Calculated properties

formula & symmetry & system & method & remark & result & experiment \\
\hline
vacancy-ordered double perovskite PdCs2I6 & - & gap: HSE06, wavelength: 589, thickness: 500 & r2SCAN meta-GGA & - & computed Kane energy at the minimum direct band gap 0.00 eV & - \\
orthorhombic EuS3 & #41 & - & r2SCAN+rVV10 & the magnetic order is undecided & maximum atomic magnetic moment μ_max 6.78 Bohr magnetons; magnetization 0.89 T; absolute spin polarisation at the Fermi level 100 %; energy of the lowest non-ferromagnetic order relative to the ferromagnetic state 4 meV per magnetic atom & - \\
orthorhombic AlCuK2P2 & #72 & - & r2SCAN meta-GGA & - & net magnetization 0.00 μ_B/atom & - \\
orthorhombic Cu2NaO2 & #62 & - & r2SCAN meta-GGA & the magnetic order is undecided & maximum atomic magnetic moment μ_max 0.60 Bohr magnetons & ordered moment = 0.56 μB (orthorhombic, powder, for Cu, neutron diffraction) \\
Zr2ZnGa7 & Imm2 & no spin & DFT (PBE) & - & ΔEf -0.36 eV atom⁻¹ & - \\
tetragonal MoFeO4 & #109 & - & r2SCAN+U & - & maximum atomic magnetic moment μ_max 3.97 Bohr magnetons; magnetization 0.00 T; energy of the lowest non-ferromagnetic order relative to the ferromagnetic state -105 meV per magnetic atom & - \\
LiPb2O2Cl & Cmc21 & - & r2SCAN+rVV10 & - & mean atomic volume 21.0 Å3/atom & - \\
Na2Ti3Cl8 & R3m & - & r2SCAN+rVV10 & - & crystallographic density Dx 2.83 g/cm^3 & - \\